monoclinic Cu₂HgSnTeSe₃ (Cm, No. 8); r2SCANh; calculated band gap Eg 0.24 eV
defect chalcopyrite zinc aluminum telluride; HSE06+D3; calculated band gap Eg 2.29 eV
rhombohedral C3A (Ca₃Al₂O₆) (R-3, No. 148); hybrid DFT (HSE06); calculated band gap Eg 5.23 eV
tetragonal NaZnP (P4/nmm, No. 129); hybrid DFT (HSE06); calculated band gap Eg 1.77 eV
tetragonal Ag₂InAlSe₄ (I-4, No. 82); HSEsol; calculated band gap Eg 1.53 eV
Ba3NiO4 (R-3c); HSEsol; calculated band gap Eg 3.54 eV
rhombohedral Sn₃Se₄ (R-3m, No. 166); hybrid DFT (HSE06); calculated band gap Eg 0.00 eV
AgZn2AlTe4 (I-42m); hybrid DFT (HSE06); calculated band gap Eg 2.07 eV
Sr16GaRh7Ta8O48 (I4/m); r2SCANh; calculated band gap Eg 2.61 eV
orthorhombic SrGaGe₂ (Cmcm, No. 63); DFT (r2SCAN); calculated band gap Eg 0.00 eV
K2ZnTe2 (Ibam); HSE06+D3; calculated band gap Eg 2.87 eV [lab value: band gap 3.0 eV (powder, optical)]
orthorhombic K₃Er₄Cu₅Te₁₀ (Pmn2₁, No. 31); hybrid DFT (HSE06) (remark: 4f levels left out); calculated band gap Eg 1.06 eV
Ca7CuPt24O48 (Cmmm); hybrid DFT (HSE06); calculated band gap Eg 1.07 eV
cubic Cu₄ZrTe₄ (P-43m, No. 215); hybrid DFT (HSE06); calculated band gap Eg 2.02 eV
triclinic BiAu₃(NO₂)₄(NO₃)₁₆ (P-1, No. 2); HSE06+D3; calculated band gap Eg 3.51 eV
SrMg15Te8S8 (C2); HSEsol; calculated band gap Eg 3.16 eV
Ag8ZrTe6 (R-3); hybrid DFT (HSE06); calculated band gap Eg 0.48 eV
monoclinic La₃SbO₃ (C2/m, No. 12); hybrid DFT (HSE06); calculated band gap Eg 1.27 eV
tetragonal Ba₄OF₆ (P4₂/nmc, No. 137); PBE0; calculated band gap Eg 5.82 eV
trigonal K₈Li₈Pb₇MnF₄₈ (P312, No. 149); PBE0; calculated band gap Eg 6.48 eV
orthorhombic Nd₁₁Ir₄In₉ (Cmmm, No. 65); DFT (r2SCAN) (remark: 4f levels left out); calculated band gap Eg 0.00 eV
triclinic In₁₇Al₆O₃₃(BO₃) (P1, No. 1); hybrid DFT (HSE06); calculated band gap Eg 2.94 eV
orthorhombic MgZn₃Se₄ (Pmn2₁, No. 31); hybrid DFT (HSE06); calculated band gap Eg 2.79 eV
rhombohedral La₃NdHf₄O₁₄ (R-3m, No. 166); hybrid DFT (HSE06) (remark: 4f levels left out); calculated band gap Eg 5.85 eV